{"compound": "Ni5Hg4Ga", "space_group": "P4/m", "method": "PBEsol", "calculated energy gap [eV]": 0.00}
{"compound": "CdZnV2O7", "space_group": "#5", "method": "AM05", "calculated energy gap [eV]": 2.36}
{"compound": "Hf3TiO8", "space_group": "I-42m", "method": "r2SCAN+SOC", "calculated energy gap [eV]": 3.87}
{"compound": "Ru2IrNiSi8", "space_group": "#10", "system": "-1% isotropic strain within the (001) plane", "method": "r2SCAN", "calculated energy gap [eV]": 0.00}
{"compound": "WHfO4", "space_group": "#65", "system": "+2.4% isotropic strain within the (001) plane", "method": "LAK", "calculated energy gap [eV]": 0.00}
{"compound": "LaLuAl2O6", "space_group": "R32", "method": "HSE06", "calculated energy gap [eV]": 6.76}
{"compound": "geikielite (MgTiO3)", "space_group": "#148", "method": "mBJ", "calculated energy gap [eV]": 4.56, "expt.": "band gap 3.7 eV (geikielite)"}
{"compound": "AgAlGe", "space_group": "#216", "method": "WC", "calculated energy gap [eV]": 0.00}
{"compound": "Ca2SiCO6", "space_group": "#155", "method": "HSE06@PBE", "calculated energy gap [eV]": 5.59}
{"compound": "Li2TiWO6", "space_group": "R3", "system": "+2.4% uniaxial strain along [0001], other dimensions held", "method": "HSE06", "calculated energy gap [eV]": 4.27}
{"compound": "ordered In0.5Al0.5P", "space_group": "#115", "method": "r2SCAN", "calculated energy gap [eV]": 1.95, "expt.": "In0.5Al0.5P (alloy, F-43m): smallest direct gap 2.69 eV (film, 5 K)"}
{"compound": "HfZrTi2N4", "space_group": "#160", "method": "AM05", "calculated energy gap [eV]": 0.00}
{"compound": "wurtzite GaAs", "space_group": "#186", "method": "LAK", "calculated energy gap [eV]": 1.03, "expt.": "GaAs (zincblende, F-43m): band gap 1.43 eV"}
{"compound": "rock-salt AgCl", "space_group": "Fm-3m", "system": "-3% biaxial strain in the (111) plane, other dimensions held", "method": "PBE+D3(BJ)", "calculated energy gap [eV]": 1.09, "expt.": "unstrained AgCl (rock-salt, Fm-3m): band gap 3.2 eV (300 K, indirect)"}
{"compound": "PbSi2C3", "space_group": "#44", "system": "+2.4% strain applied along the [010] axis", "method": "PBE0@PBE", "calculated energy gap [eV]": 1.91}
{"compound": "Al4AsP3", "space_group": "P-43m", "method": "r2SCAN", "calculated energy gap [eV]": 1.62}
{"compound": "K3ClI2", "space_group": "#164", "system": "-2.4% isotropic strain within the (11-20) plane", "method": "PBE0", "calculated energy gap [eV]": 5.57}
{"compound": "Ga3NAsSb", "space_group": "P3m1", "method": "r2SCAN", "calculated energy gap [eV]": 0.00}
{"compound": "ordered Ge0.5Si0.5O2", "space_group": "#65", "method": "HSE06@PBE", "calculated energy gap [eV]": 4.90}
{"compound": "Cs2PbZnBr6", "space_group": "#25", "method": "r2SCAN", "calculated energy gap [eV]": 2.53}
{"compound": "perovskite RbMnF3", "space_group": "#221", "method": "HSEsol", "calculated energy gap [eV]": 5.29}
{"compound": "KAlF4", "space_group": "#65", "method": "MS2", "calculated energy gap [eV]": 7.17}
{"compound": "rutile HfO2", "space_group": "#136", "method": "HSE06@PBE", "calculated energy gap [eV]": 5.84, "expt.": "HfO2 (phase not stated): band gap 6.0 eV"}
{"compound": "KZnP", "space_group": "#194", "system": "-1% isotropic strain within the (0001) plane", "method": "GW (G₀W₀@PBEsol)", "calculated energy gap [eV]": 1.45}